GGA-PBEsol predicts that orthorhombic ordered CdSe0.75Te0.25 [Pmmm] has a formation enthalpy of -0.4 eV per atom.
PET-MAD-S 1.6 (machine-learned potential) gives tetragonal Ga2SnTe [I-42d] a K_0 of 40 GPa.
r²SCAN+rVV10 predicts that orthorhombic Co4HfSi4Ti [Cmmm] has a density of states N(E) averaged over approximately E_F ± 0.2 eV of 0.455 states/eV per atom.
GGA-PBEsol predicts that HgBi2F8 [C2/m] has an orientationally averaged electronic relative permittivity ε_r,∞ of 3.420 and a directionally averaged long-wavelength refractive index of 1.849.
Measurements on unstrained SnSe2 (CdI2 type, P-3m1) find a smallest direct gap of 1.62 eV (single crystal, 300 K, forbidden direct transitions, optical absorption edge). LDA+SOC gives 1T-SnSe2 [P-3m1] (+3% biaxial strain in the (0001) plane) (remark: doubtful: the gap is so narrow that the bands may be crossed or inverted) a calculated direct gap E_g,dir of 0.153 eV.
r²SCAN+rVV10 predicts that tetragonal CrPt5 [P4/mmm] has a magnetic moment of 0.4 μ_B/atom.
GGA-PBEsol gives orthorhombic Al3Bi2Ga3P4 [Pmm2] an atomic volume of 23 Å3/atom.
GGA-PBEsol predicts that orthorhombic CSiTa2 [Pmn2_1] has a formation enthalpy of -0.4 eV per atom.
DFT-LDA gives rhombohedral GaIn3Se2Te2 [R3m] (shear strain of +0.75% between the [1-100] and [11-20] directions) an E_strained − E_unstrained of 0.121 meV atom⁻¹ and a shear component of the stress tensor of 0.172 GPa.
GGA-PBEsol predicts that KNaSrSn [F-43m] has an elastic stiffness coefficient c44 of 15.39 GPa, a ν (Hill average) of 0.231, a longitudinal wave velocity of the polycrystalline aggregate of 3.303 km/s, a transverse sound velocity v_t of the polycrystalline aggregate of 1.953 km/s and a Debye temperature derived from elastic moduli of 201.9 K.
rVV10 predicts that monoclinic La2SbScTe6 [Cm] has an electron effective mass m* of 0.57 m0.
GGA-PBEsol predicts that tetragonal CuIn2O4 [P4/ncc] (in the unit cell of Bi2CuO4) has a lowest optical phonon frequency at Γ (imaginary shown as negative) of 21.83 cm⁻¹.
As measured, PdTi (Pm-3m) has a volume of 16.08 Å³/atom (diffraction). MS-B86bl gives tetragonal PdTi [P4/nmm] an atomic volume of 16 Å3/atom.
Experimentally, unstrained CuAlS2 (I-42d) has a static permittivity of 7.78 (average over crystal directions). GAM predicts that CuAlS2 [P63/mmc] (+2.4% uniaxial strain along [11-20], other dimensions held) has an ε(0) of 11.
LAK predicts that tetragonal Hf3In2Ru [P4/mmm] has a formation enthalpy of -0.3 eV per atom.
When unstrained NiSi2 (Fm-3m) is measured, the plasma energy is 4.6 eV (Drude fit to optical constants). When unstrained NiSi2 (Fm-3m) is measured, the plasma energy is 4.6 eV. DFT-LDA gives fluorite-type NiSi2 (ε_biax = +2.4% in the (111) plane) a density of states N(E) averaged over approximately E_F ± 0.2 eV of 0.312 states/eV per atom, a mean Fermi speed of 6.733 10⁵ m/s, a ħω_p (directional average) of 5.819 eV, a bare in-plane plasma frequency ω_p,ab of 5.960 eV, an intraband plasma energy for polarisation parallel to the c axis of 5.527 eV and a ρ_0λ averaged over transport directions of 11.90 10⁻¹⁶ Ω m².